Q: What does HSE03+SOC give for Sc2GaAl3 (R-3m)?
A: The calculated energy gap is 0.00 eV.

Q: What does HSE06 give for Nb2 Pt3 (I4/mmm, No. 139)?
A: The lowest optical phonon frequency at Γ (imaginary shown as negative) is 34.06 1/cm.

Q: What does PBEsol give for Au1 Cs2 I1 (Fm-3m, No. 225)?
A: The volume is 41.7 Å^3/atom.

Task: estimate the vdW-DF3-opt1 result for C5 Si4 Ti1 (I-4, No. 82).
Answer: volume 11.0 Å^3/atom

Task: estimate the MACE-MPA-0 (machine-learned potential) result for Mo2Ag2Cu (I4mm) (+2.4% uniaxial strain along [001]).
Answer: total energy per atom referenced to zero strain 3.102 meV per atom and uniaxial stress (tension positive) 2.666 GPa

In the lab, SrIn2P2 (P63/mmc) shows a volume of 25.86 Å³/atom (90 K, diffraction).
Q: What does HSE06 give for SrIn2P2 (R-3m)?
A: The volume is 26.3 Å^3/atom.

Q: What does r²SCAN give for CdTe (R3m)?
A: The lowest optical phonon frequency at Γ (imaginary shown as negative) is 24.24 1/cm.

Task: estimate the r2SCAN+D3(BJ) result for Mo1 Re2 S4 Se1 Te1 (Cm, No. 8).
Answer: mean separation ⟨d⟩ between molybdenum and its 6 closest neighbors 2.441 Å and mean separation ⟨d⟩ between rhenium and its 6 closest neighbors 2.481 Å